Computed values

formula & space group & case & method & remark & average volume per atom [A^3/atom] & measured \\
\hline
alpha-calcium & - & - & MACE-MPA-0 (machine-learned potential) & - & 42.6 & volume = 43.63 Å³/atom (299 K, diffraction) \\
molybdenum diboride & P6$_{3}$/mmc, no. 194 & - & DFT (r2SCAN) & - & 9.1 & MoB2 (P6/mmm): volume = 8.27 Å³/atom (diffraction) \\
KO$_{3}$Br & R3m, no. 160 & -1% biaxial strain in the (0001) plane & PBEsol+D3 & doubtful: it relaxed to a cell whose proportions differ from the given one's by over 8% & 15.6 & unstrained KO3Br (R3m): volume = 16.95 Å³/atom (diffraction) \\
Cu2SeSO8 & Amm2 & biaxially strained by -3% in the (001) plane & PET-OMat-S+D3(BJ) (machine-learned potential) & - & 11.2 & - \\
In$_{2}$AlSb$_{3}$ & C222, no. 21 & - & PET-OMat-S (machine-learned potential) & - & 34.3 & - \\
beta-quartz silicon dioxide & - & -3% biaxial strain in the (11-20) plane & DFT (PBEsol) & - & 13.4 & unstrained SiO2 (P6222): volume = 13.23 Å³/atom (diffraction) \\
niobium phosphide & P$\bar{6}$m2, no. 187 & - & DFT (r2SCAN) & - & 16.0 & - \\
tungsten(VI) oxide & Cmcm, no. 63 & +2.4% biaxial strain in the (010) plane & DFT (PBE) & - & 14.8 & unstrained WO3 (P21/c): volume = 13.24 Å³/atom (diffraction) \\
Ta$_{3}$VO$_{10}$ & Pm, no. 6 & - & PBEsol+U & - & 13.2 & - \\
OsFeSb$_{3}$As & Pm, no. 6 & -1.5% uniaxial strain along [010] & DFT (PBEsol) & - & 19.0 & - \\
PtNiCu$_{2}$ & C2/m, no. 12 & at 4.5 GPa & DFT (PBE) & - & 12.4 & - \\
MgZnGa4O8 & F-43m & - & DFT (PBEsol) & - & 10.4 & - \\
BaPbZr$_{2}$O$_{6}$ & P4/mmm, no. 123 & -0.5% biaxial strain in the (001) plane & DFT (PBE) & - & 14.8 & - \\
AlInO$_{2}$Se & P2/m, no. 10 & at 10 GPa & MACE-MPA-0 (machine-learned potential) & - & 14.0 & - \\
Sc$_{3}$AlN$_{4}$ & R$\bar{3}$m, no. 166 & -1.5% uniaxial strain along [11-20] & DFT (LDA) & - & 10.1 & - \\
CdLaScO4 & I4mm & - & DFT (PBEsol) & - & 14.2 & - \\
calcium carbonate & Pnma, no. 62 & - & PET-OMat-S (machine-learned potential) & - & 12.9 & volume = 11.35 Å³/atom (diffraction) \\
pyrochlore La2Ti2O7 & Fd-3m & +2% biaxial strain in the (001) plane & PET-OMAD-S (machine-learned potential) & - & 13.1 & unstrained La2Ti2O7 (P21): volume = 12.65 Å³/atom (diffraction) \\
CdZnO$_{2}$ & P3m1, no. 156 & - & DFT (PBE) & - & 14.5 & - \\
K6SiTe & Pmmm & - & DFT (PBEsol) & - & 54.1 & - \\
InGa6N2Sb5 & R3m & - & SevenNet-l3i5 (machine-learned potential) & - & 24.6 & - \\
CaCl2-type calcium bromide & - & - & DFT (PBEsol) & - & 31.9 & volume = 32.74 Å³/atom (diffraction) \\
KVSe$_{2}$ & R3m, no. 160 & - & DFT (PBE) & - & 24.5 & - \\
wurtzite GaAs & P63mc & - & DFT (PBEsol) & - & 23.0 & GaAs (F-43m): volume = 22.59 Å³/atom (diffraction) \\